Simulation summary

tetragonal AlCu$_{2}$InTe$_{4}$ (I$\bar{4}$, no. 82)
functional: PBE0
calculated direct band gap: 2.050 eV

tetragonal InN$_{4}$Sc$_{2}$Y (I$\bar{4}$m2, no. 119)
functional: r²SCAN
calculated direct band gap: 1.174 eV

monoclinic lead tellurite (P2$_{1}$/m, no. 11), -1% uniaxial strain along [010]
functional: HSE06@PBE
calculated direct band gap: 3.473 eV

PbSSeSn, atomically thin sheet, +1.5% biaxial strain in its plane
functional: r²SCAN
calculated direct band gap: 1.182 eV

tetragonal AgInO$_{6}$Si$_{2}$ (I$\bar{4}$2m, no. 121)
functional: LDA+U
remark: doubtful: the gap is so narrow that the bands may be crossed or inverted
calculated direct band gap: 1.176 eV

trigonal GaN$_{2}$Sc (P3m1, no. 156), +2% biaxial strain in the (11-20) plane, other dimensions held
functional: LDA
calculated direct band gap: 1.882 eV

tetragonal MgO$_{2}$Zn (P4/mmm, no. 123), -2.25% biaxial strain in the (100) plane, other dimensions held
functional: HSE06@PBE
calculated direct band gap: 4.553 eV
measured: MgO2Zn (alloy, P63mc): band gap = 4.5 eV (film)

Sr3HfTi2O9 (P4/mmm), +1.6% biaxial strain in the (110) plane
functional: GGA-PBEsol
calculated direct band gap: 1.959 eV

MgTiO3 (P4mm)
functional: HSEsol
calculated direct band gap: 4.922 eV
measured: MgTiO3 (R-3): band gap = 3.7 eV (298 K)

rhombohedral InO$_{3}$Sc (R3c, no. 161)
functional: PBEsol0
calculated direct band gap: 5.105 eV

tetragonal lithium calcium germanate (I$\bar{4}$2m, no. 121), -0.5% biaxial strain in the (001) plane
functional: GW (G₀W₀@PBE)
calculated direct band gap: 6.744 eV

Mg2SSe (P3m1)
functional: GGA-PBE
calculated direct band gap: 2.886 eV

Mg2SnGeO6 (R3), at 2 GPa
functional: PBE0@PBE
calculated direct band gap: 5.868 eV

monoclinic HfO$_{8}$Ti$_{3}$ (P2, no. 3), +2% uniaxial strain along [001], other dimensions held
functional: GGA-PBEsol
calculated direct band gap: 2.632 eV

AlBN2 (P-4m2), +1% biaxial strain in the (110) plane
functional: r2SCAN+D3(BJ)
calculated direct band gap: 3.658 eV

Ge5Si3 (P3m1), +0.8% uniaxial strain along [1-100]
functional: PBE0
remark: doubtful: the step to a band edge, which was taken from another method's bands, may not hold here
calculated direct band gap: 1.619 eV

hexagonal MoSeTe (P$\bar{6}$m2, no. 187), +2.4% biaxial strain in the (0001) plane, other dimensions held
functional: rev-vdW-DF2
calculated direct band gap: 0.380 eV

alpha-BeCl2 (Ibam), +1.5% uniaxial strain along [001]
functional: TPSS
calculated direct band gap: 7.137 eV

orthorhombic O$_{6}$PbSnSrTi (Pmm2, no. 25), +3% biaxial strain in the (001) plane
functional: HSE03
calculated direct band gap: 3.695 eV

willemite-II silicon nitride
functional: PBE+D4
calculated direct band gap: 4.202 eV
measured: Si3N4 (c (cubic), Fd-3m): band gap = 4.8 eV

monoclinic SSe$_{3}$Sn$_{4}$ (Pm, no. 6)
functional: GW (G₀W₀@PBE)
calculated direct band gap: 1.236 eV
measured: SSe3Sn4 (alloy, Pnma): band gap = 0.94 eV (300 K)

Cd2Zn3O5 (I-4m2)
functional: GGA-PBE
remark: doubtful: the gap is so narrow that the bands may be crossed or inverted
calculated direct band gap: 0.104 eV
measured: Cd0.4Zn0.6O (alloy, wurtzite, P63mc): optical gap = 2.95 eV (direct, electrodeposited polycrystalline film, optical transmission)

triclinic HfO$_{8}$TiZr$_{2}$ (P$\bar{1}$, no. 2), -3% biaxial strain in the (001) plane
functional: MS2
calculated direct band gap: 2.877 eV

trigonal AlGaSb$_{2}$ (P3m1, no. 156)
functional: HSE06@PBE
calculated direct band gap: 0.729 eV

rhombohedral AlO$_{4}$ScZn (R3m, no. 160), -3.6% biaxial strain in the (0001) plane
functional: PW91
calculated direct band gap: 3.434 eV

hexagonal Br$_{3}$Cd$_{2}$Cl$_{3}$Cs$_{2}$ (P$\bar{6}$m2, no. 187), +3% biaxial strain in the (10-10) plane
functional: GGA-PBE
calculated direct band gap: 3.027 eV

cubic BiHfKO$_{6}$Sr (F$\bar{4}$3m, no. 216)
functional: GGA-PBE
remark: doubtful
calculated direct band gap: 1.290 eV

BAlP2 (P3m1)
functional: HSE03
calculated direct band gap: 1.827 eV

TiSiC2 (P3m1)
functional: GW (G₀W₀@PBE)
calculated direct band gap: 1.690 eV

CdZnGe4O10 (Amm2)
functional: HSE06@PBE
calculated direct band gap: 3.639 eV

rhombohedral lanthanum orthotellurate (R$\bar{3}$, no. 148)
functional: HSE
calculated direct band gap: 5.594 eV
measured: La2TeO6 (P212121): optical gap = 4.3 eV (roughly, at an unstated temperature, from a diffuse-reflectance Tauc plot, on a powder)

HgZnS2 (P2)
functional: HSE06@PBE
calculated direct band gap: 1.426 eV